Compound & Space group & Case & expt. & Functional & Remark & Result \\
\hline
RuIr3Si8 & C2/m & - & - & DFT (PBEsol) & - & ΔH$_f$ -0.5 eV/atom \\
InLi$_3$ & I4/mmm & at 6 GPa & - & DFT (PBEsol) & - & density 3.748 g cm⁻³; mean distance to the closest neighbouring atom 2.692 Å; Li-site bond length averaged over the 12 nearest neighbours 2.831 Å \\
ZnCdMgO$_3$ & Cm & -1.5% biaxial strain in the (001) plane & - & DFT (PBE) & - & a-axis length 12.09 Å; lattice parameter b 3.341 Å; lattice constant c 8.265 Å; density 5.116 g cm⁻³; mean distance to the closest neighbouring atom 2.023 Å; minimum first-shell distance around Zn 1.981 Å \\
MoWS$_2$Se$_2$ & P3m1 & +2% biaxial strain in the (0001) plane & - & PBE+D3(BJ) & - & energy relative to the unstrained structure 11.23 meV atom⁻¹; average of the two in-plane principal stresses (tension taken as positive) 4.809 GPa \\
Nb$_2$TaP$_3$ & P-6m2 & - & - & r2SCAN meta-GGA & - & ΔH$_f$ -1.1 eV/atom \\
ordered Mg$_{0.375}$Zn$_{0.625}$O & P3m1 & - & - & DFT (PBEsol) & - & ΔH$_f$ -1.9 eV/atom \\
GaS & - & nanosheet, -1.5% biaxial strain in its plane & - & DFT (PBE) & - & calculated minimum direct band gap 3.100 eV \\
beta-Ga$_2$O$_3$ & - & - & band gap = 4.9 eV (monoclinic) & DFT (PBE) & - & calculated band gap 2.3 eV \\
γ-InSe & R3m & -0.5% biaxial strain in the (0001) plane & - & PET-MAD-S 1.6+D3(BJ) (machine-learned potential) & - & cell volume per atom 29 Å3/atom \\
Re2 S1 Se3 & - & two-dimensional crystal, in-plane ε$_{xx}$ = ε$_{yy}$ = +0.75% & - & DFT (PBEsol) & doubtful & VBM depth below vacuum 5.4 eV \\
K$_2$SeBr$_6$ & Fm-3m & +1% uniaxial strain along [111] & - & r2SCAN meta-GGA & doubtful & m$_e$* 0.36 m_e \\
NaLiTa2O6 & R3 & +3% uniaxial strain along [1-100] & - & DFT (PBEsol) & - & average strain perpendicular to the loading direction -0.519 % \\
NbVC$_2$ & Fd-3m & - & - & PET-OMat-S (machine-learned potential) & - & ΔH$_f$ -0.4 eV/atom \\
ordered Mg$_{0.75}$Zn$_{0.25}$O & P2$_1$/m & - & - & HSE06@PBE & - & calculated minimum direct band gap 5.009 eV \\
ZnS & P63/mmc & - & ZnS (phase not stated): formation enthalpy = -206 kJ/mol (298 K) & SevenNet-l3i5 (machine-learned potential) & - & ΔH$_f$ -0.5 eV/atom \\
TiKPCl & R3m & -4.5% uniaxial strain along [0001] & - & PET-OMat-S (machine-learned potential) & - & cell volume per atom 23 Å3/atom \\
fluorite TiO$_2$ & Fm-3m & - & TiO2 (P42/mnm): volume = 10.41 Å³/atom (diffraction) & LDA+U & - & cell volume per atom 9 Å3/atom \\
AlB$_4$N$_4$Sb & Cm & - & - & rev-vdW-DF2 & - & ΔH$_f$ -0.5 eV/atom \\
Mg$_2$AsI & R3m & - & - & PET-OMat-S+D3(BJ) (machine-learned potential) & - & cell volume per atom 31 Å3/atom \\
Mg2CdZn2O5 & R3m & - & - & r2SCAN meta-GGA & - & a-axis length 3.277 Å; lattice constant c 40.80 Å; density 4.879 g cm⁻³; mean distance to the closest neighbouring atom 1.981 Å; minimum first-shell distance around O 1.945 Å; longest O bond length in the first coordination shell 2.210 Å \\
Nb2SC & Imm2 & - & - & r2SCAN meta-GGA & doubtful: it includes the strain energy of another functional's geometry & ΔH$_f$ -0.8 eV/atom \\
rock-salt TiN & - & -2% biaxial strain in the (001) plane & - & DFT-LDA & - & DOS within ~0.2 eV of E$_F$ 0.378 states/eV per atom; mean Fermi speed 7.612 10⁵ m/s; energy relative to the unstrained structure 20.30 meV atom⁻¹; average of the two in-plane principal stresses (tension taken as positive) -18.03 GPa \\
RbSr2AsI2 & P-6m2 & - & - & DFT (PBEsol) & - & C$_{13}$ 12.09 GPa; C$_{33}$ 46.69 GPa; C$_{44}$ 14.23 GPa; Hill-averaged Poisson ratio 0.263; polycrystalline longitudinal sound velocity 3.093 km s⁻¹; polycrystalline shear wave velocity 1.753 km s⁻¹ \\
MoWSi$_2$C$_4$ & P3m1 & - & - & DFT (PBEsol) & - & ΔH$_f$ 0.2 eV/atom \\
TiMnLa$_2$O$_6$ & Fm-3m & - & - & MACE-MPA-0 (machine-learned potential) & - & cell volume per atom 13 Å3/atom \\
In2PAs & P3m1 & +2% biaxial strain in the (0001) plane & - & HSEsol & - & calculated minimum direct band gap 0.461 eV \\
CaCu5 & P6/mmm & +1.5% biaxial strain in the (0001) plane & - & r2SCAN meta-GGA & - & lattice strain Δd/d$_0$ of the (0001) planes -1.334 % \\
TiSnN$_2$ & R-3m & at 5 GPa & - & DFT (PBEsol) & - & cell volume per atom 12 Å3/atom \\
B2 PdMg & - & - & - & PET-OMat-S (machine-learned potential) & without LO-TO splitting & highest-frequency Γ mode without LO–TO splitting 234 cm^-1 \\
SnPbO$_3$ & R32 & - & SnPbO3 (Fd-3m): band gap = 2.8 eV (powder, UV-vis diffuse reflectance) & DFT (PBEsol) & - & calculated band gap 1.4 eV \\
Ir$_4$YSrC$_4$ & F222 & at 6 GPa & - & DFT (PBEsol) & - & DOS within ~0.2 eV of E$_F$ 0.401 states/eV per atom \\
Tl3Cl2Br & P-6m2 & - & - & DFT (PBEsol) & - & calculated band gap 1.7 eV \\